Ti3AlN4 (space group Pm-3m) was studied in r²SCAN, where its density equals 5.056 g/cm³, its mean distance to the nearest neighbour equals 2.103 Å, its lattice constant a equals 4.207 Å, its mean distance from Al to its 6 nearest neighbours equals 2.103 Å and its mean distance from Ti to its 6 nearest neighbours equals 2.103 Å.

Within r²SCAN, In3NbO4 (space group Imm2) is found to have a density of 5.511 g/cm³, a mean distance to the nearest neighbour of 2.040 Å, a lattice constant a of 6.257 Å, a lattice constant b of 7.836 Å, a lattice constant c of 6.161 Å and a mean distance from the In site to its first shell of neighbours of 2.415 Å.

Within r²SCAN, MgCdHg3O5 (space group P1) is found to have a density of 8.571 g/cm³, a lattice constant a of 5.311 Å, a lattice constant c of 6.250 Å, a mean distance from Cd to its 4 nearest neighbours of 2.191 Å and a mean distance from Hg to its 4 nearest neighbours of 2.331 Å.

Within HSE, Rb2AuI (space group Fm-3m) is found to have a density of 4.994 g/cm³, a mean distance to the nearest neighbour of 3.766 Å, a lattice constant a of 8.698 Å and a mean distance from the Rb site to its 8 nearest neighbours of 3.766 Å.

SiN (space group Pnnm) was studied in r²SCAN, where its density equals 2.803 g/cm³, its mean distance to the nearest neighbour equals 1.739 Å, its lattice constant a equals 4.794 Å, its lattice constant b equals 7.210 Å, its lattice constant c equals 2.886 Å and its mean distance from Si to its 4 nearest neighbours equals 1.895 Å. When SiN (phase not stated) is measured, the density is 3.17 g/cm³ (silicocyanogen, (Si2N2)x).

YScO3 (space group R3c) was studied in r²SCAN, where its density equals 4.706 g/cm³, its mean distance to the nearest neighbour equals 2.099 Å, its lattice constant a equals 5.563 Å, its lattice constant c equals 14.37 Å and its mean distance from the Sc site to its 6 nearest neighbours equals 2.126 Å. Experimentally, YScO3 (perovskite, Pnma) has a density of 4.931 g/cm³ (from unit-cell volume).

Within r²SCAN, Mg2STe (space group R-3m) is found to have a density of 3.977 g/cm³, a mean distance to the nearest neighbour of 2.746 Å, a lattice constant a of 3.943 Å, a lattice constant c of 19.37 Å and a mean distance from the Mg site to its 6 nearest neighbours of 2.794 Å.

Within r²SCAN, LiBC4P4 (space group P-43m) is found to have a density of 1.115 g/cm³, a mean distance to the nearest neighbour of 1.651 Å, a lattice constant a of 6.561 Å and a mean distance from the P site to its first shell of neighbours of 1.546 Å.

Within r²SCAN, TaTiPd2 (space group P4mm) is found to have a density of 11.48 g/cm³, a mean distance to the nearest neighbour of 2.655 Å, a lattice constant a of 3.218 Å, a lattice constant c of 6.168 Å and a mean distance from the Ti site to its 14 nearest neighbours of 2.932 Å.

Within r²SCAN, Al3BAs4 (space group Amm2) is found to have a density of 3.951 g/cm³, a mean distance to the nearest neighbour of 2.281 Å, a lattice constant a of 3.856 Å, a lattice constant b of 7.747 Å, a lattice constant c of 11.02 Å and a mean distance from As to its nearest neighbour of 2.241 Å.

KScC2O6 (space group R-3) was studied in r²SCAN, where its density equals 2.650 g/cm³, its mean distance to the nearest neighbour equals 1.512 Å, its lattice constant a equals 5.037 Å, its lattice constant c equals 17.46 Å and its mean distance from the Sc site to its 6 nearest neighbours equals 2.093 Å.

Within r²SCAN, CdIn2S4 (space group I-42m) is found to have a density of 4.295 g/cm³, a mean distance to the nearest neighbour of 2.492 Å, a lattice constant a of 5.587 Å, a lattice constant c of 11.65 Å and a mean distance from the S site to its 3 nearest neighbours of 2.504 Å. When CdIn2S4 (Fd-3m) is measured, the density is 5 g/cm³.

Ge2SeS (space group Cm) was studied in r2SCAN+rVV10, where its density equals 4.721 g/cm³, its mean distance to the nearest neighbour equals 2.450 Å, its lattice constant a equals 6.376 Å, its lattice constant b equals 11.04 Å, its lattice constant c equals 7.957 Å and its β of the conventional cell equals 105.1 °.

TiSi (space group P63/mmc) was studied in r²SCAN, where its density equals 4.249 g/cm³, its mean distance to the nearest neighbour equals 2.655 Å, its lattice constant a equals 2.876 Å, its lattice constant c equals 8.287 Å and its mean distance from the Si site to its 6 nearest neighbours equals 2.655 Å. When TiSi (Pnma) is measured, the density is 4.21 g/cm³ (X-ray).

Within r²SCAN, Ba3SrZn4O8 (space group Pm) is found to have a density of 6.122 g/cm³, a mean distance to the nearest neighbour of 2.156 Å, a lattice constant a of 5.912 Å, a lattice constant b of 3.445 Å, a lattice constant c of 11.84 Å and a β of the conventional cell of 90.25 °.

RbHgBiBr3Cl3 (space group P1) was studied in r²SCAN, where its density equals 4.204 g/cm³, its mean distance to the nearest neighbour equals 2.726 Å, its lattice constant a equals 7.144 Å, its lattice constant b equals 7.254 Å, its lattice constant c equals 7.330 Å and its mean distance from Br to its 2 nearest neighbours equals 2.833 Å.

Within r²SCAN, Zn2Sn2AsBiSb2 (space group C2) is found to have a density of 6.078 g/cm³, a mean distance to the nearest neighbour of 2.592 Å, a lattice constant a of 13.97 Å, a lattice constant b of 6.245 Å, a lattice constant c of 6.266 Å and a β of the conventional cell of 116.5 °.

Within r²SCAN, Zn5S3Te2 (space group Imm2) is found to have a density of 4.929 g/cm³, a mean distance to the nearest neighbour of 2.391 Å, a lattice constant a of 4.023 Å, a lattice constant b of 20.20 Å, a lattice constant c of 5.624 Å and a mean distance from the Zn site to its 4 nearest neighbours of 2.465 Å.

Within r2SCAN+rVV10, SnP (space group C2/m) is found to have a density of 4.881 g/cm³, a mean distance to the nearest neighbour of 2.549 Å, a lattice constant a of 16.07 Å, a lattice constant b of 3.931 Å, a lattice constant c of 9.753 Å and a β of the conventional cell of 97.48 °. Measurements on SnP (GeP type, tetragonal, I4mm) find a density of 5.68 g/cm³ (high-pressure phase quenched to ambient, powder X-ray diffraction).

BaSrCa2Sn2 (space group Pmn21) was studied in HSE, where its density equals 4.077 g/cm³, its mean distance to the nearest neighbour equals 3.342 Å, its lattice constant a equals 5.243 Å, its lattice constant b equals 8.682 Å, its lattice constant c equals 9.707 Å and its mean distance from Ba to its 16 nearest neighbours equals 4.058 Å.

Within r²SCAN, RbLi2BiBr3Cl3 (space group P1) is found to have a density of 3.361 g/cm³, a mean distance to the nearest neighbour of 2.686 Å, a lattice constant a of 6.807 Å, a lattice constant b of 6.808 Å, a lattice constant c of 8.932 Å and a mean distance from Cl to its 3 nearest neighbours of 2.630 Å.

Within r²SCAN, TlPbTeI (space group R3m) is found to have a density of 7.034 g/cm³, a mean distance to the nearest neighbour of 3.303 Å, a lattice constant a of 4.644 Å, a lattice constant c of 25.26 Å and a mean distance from the I site to its 6 nearest neighbours of 3.537 Å.

Within r²SCAN, CdZn3Te2S2 (space group Amm2) is found to have a density of 5.152 g/cm³, a mean distance to the nearest neighbour of 2.473 Å, a lattice constant a of 4.131 Å, a lattice constant b of 8.384 Å, a lattice constant c of 11.69 Å and a mean distance from S to its 4 nearest neighbours of 2.442 Å.

Within r²SCAN, Ag2SiS2Te (space group Imm2) is found to have a density of 4.935 g/cm³, a mean distance to the nearest neighbour of 2.328 Å, a lattice constant a of 4.033 Å, a lattice constant b of 11.84 Å, a lattice constant c of 6.139 Å and a mean distance from the Si site to its 2 nearest neighbours of 2.095 Å.

BaZnCu (space group P-6m2) was studied in r²SCAN, where its density equals 5.592 g/cm³, its mean distance to the nearest neighbour equals 2.866 Å, its lattice constant a equals 4.459 Å, its lattice constant c equals 4.591 Å and its mean distance from the Zn site to its 3 nearest neighbours equals 2.574 Å.

FeRu2Al (space group R-3m) was studied in r²SCAN, where its density equals 9.034 g/cm³, its mean distance to the nearest neighbour equals 2.570 Å, its lattice constant a equals 4.196 Å, its lattice constant c equals 10.31 Å and its mean distance from the Fe site to its 8 nearest neighbours equals 2.572 Å.

Within r²SCAN, AlAu3 (space group Pm-3m) is found to have a density of 15.26 g/cm³, a mean distance to the nearest neighbour of 2.876 Å, a lattice constant a of 4.067 Å and a mean distance from the Au site to its 12 nearest neighbours of 2.876 Å.

Within r²SCAN, CaNi2Si (space group P63/mmc) is found to have a density of 4.610 g/cm³, a mean distance to the nearest neighbour of 2.447 Å, a lattice constant a of 3.963 Å, a lattice constant c of 9.829 Å and a mean distance from the Ca site to its 8 nearest neighbours of 3.028 Å. Measurements on CaNi2Si (P63/mmc) find a = 4.004, c = 9.886 Å (diffraction).

LiNbOsGe (space group F-43m) was studied in r²SCAN, where its density equals 10.53 g/cm³, its mean distance to the nearest neighbour equals 2.649 Å, its lattice constant a equals 6.117 Å and its mean distance from the Ge site to its 8 nearest neighbours equals 2.649 Å.

Within r²SCAN, Cd2AlPO2 (space group Cmc21) is found to have a density of 5.144 g/cm³, a mean distance to the nearest neighbour of 2.035 Å, a lattice constant a of 10.22 Å, a lattice constant b of 6.449 Å, a lattice constant c of 6.169 Å and a mean distance from P to its 2 nearest neighbours of 2.347 Å.

Within r²SCAN, RuTaCN (space group Amm2) is found to have a density of 12.16 g/cm³, a mean distance to the nearest neighbour of 2.102 Å, a lattice constant a of 2.960 Å, a lattice constant b of 5.637 Å, a lattice constant c of 10.09 Å and a mean distance from the Ta site to its 6 nearest neighbours of 2.207 Å.

Within r²SCAN, zinc-blende BeO ((001)-plane biaxial strain: -1.5%) is found to have a density of 3.079 g/cm³, a mean distance to the nearest neighbour of 1.637 Å, a shortest distance from Be to its first shell of neighbours of 1.637 Å, a longest distance from Be to its first shell of neighbours of 1.637 Å and a strain normal to the (001) plane of 1.253 %. In experiments on unstrained BeO (P63mc), the density is 3 g/cm³ (fiber).